Nb (space group Im-3m), (110) surface, film thickness 11.5 Å; DFT (PBE); electron work function 4.62 eV; vs experiment: work function = 4.96 eV (single crystal, (110) face, Kelvin probe force spectroscopy)
HfWCN (space group P3m1), (11-20) surface, film thickness 4.5 Å; DFT (PBEsol); electron work function 4.05 eV
HfZr (space group P-6m2), (11-20) surface, film thickness 11.1 Å; DFT (PBEsol); electron work function 3.16 eV
Ru3Ga (space group P63/mmc), (0001) surface, film thickness 8.7 Å; RPBE; electron work function 4.54 eV
LaNi2Si (space group R-3m), (11-20) surface, 6.0 Å film; DFT (PBEsol); electron work function 3.72 eV
cubic LuH2, (110) surface, film thickness 14.2 Å; revPBE+D3(BJ); electron work function 1.79 eV
LaIn3 (space group Pm-3m), (111) surface, film thickness 10.8 Å; revPBE; electron work function 3.45 eV
MoCr2Si6 (space group C222), (001) surface, 19.3 Å film; DFT (PBE) (remark: doubtful); electron work function 4.22 eV
Ga-I, (010) surface, film thickness 15.3 Å; DFT (PBE); electron work function 4.58 eV; vs experiment: Ga (Cmce): work function = 4.1 eV
NiAl2 (space group Immm), (001) surface, 12.0 Å film; r2SCAN meta-GGA; electron work function 4.14 eV
GaP (space group R-3m), (0001) surface, 19.3 Å film; DFT-LDA; electron work function 4.81 eV; vs experiment: GaP (F-43m): work function = 4.7 eV
TiS (space group P-6m2), (11-20) surface, film thickness 11.3 Å; DFT-LDA; electron work function 3.90 eV
NaAuPb (space group Fmmm), (110) surface, film thickness 9.8 Å; DFT (PBEsol); electron work function 3.32 eV
beta-FeB (space group Pnma), (001) surface, film thickness 4.0 Å; DFT (PBEsol); electron work function 4.87 eV; vs experiment: FeB (Pnma): work function = 3.6 eV
LiPt (space group P-6m2), (11-20) surface, film thickness 5.5 Å; DFT (PBE); electron work function 4.04 eV
TaNb2C3 (space group I4/mmm), (001) surface, 20.2 Å film; DFT (PBEsol); electron work function 3.75 eV